RPBE predicts that cubic BN(1 1 0) surface (9.0 Å thick) has an ionization energy of 6.5 eV.
PBE+D3 predicts that a (10-10) slab of magnesium zinc oxide MgZn5O6 [P31m] (14.6 Å thick) has an ionization energy of 6.3 eV.
DFT-LDA predicts that Se-site As (AsSe) (site 2 of 2) in Se2S7 [P1] (dopant: As, 25%) has a total spin moment ms of the cell of 0.964 μB and a highest spin magnetic moment among all atomic sites of 0.212 μB.
r2SCAN+rVV10 gives ZrTi3N4 [C2/m] a N(E) within ~0.4 eV of EF of 0.388 states/eV per atom.
PBE+rVV10L predicts that a (1 1 0) slab of scandium tantalum gallium arsenide ScTaGa2As2 [F222] (6.6 Å thick) (remark: doubtful: it includes the strain energy of another functional's geometry) has a specific surface energy of 1.3 J/m^2.
hybrid DFT (HSE06) predicts that a (1 0 0) slab of lithium magnesium zirconium oxide Li2MgZrO4 [I-4m2] (6.3 Å thick) has an ionization energy of 6.0 eV.
HSE06@PBE gives ordered Ga0.5Al0.5N(11-20) surface [P3m1] (4.7 Å thick) a calculated band gap of 2.8 eV.
DFT (PBE) predicts that HfSiO4 [P21/c] (remark: doubtful: it includes the strain energy of another functional's geometry) has a formation energy per atom of -3.0 eV/atom. As measured, HfSiO4 (I41/amd) has a formation enthalpy of -2050 kJ/mol (powder, 298 K, drop solution calorimetry).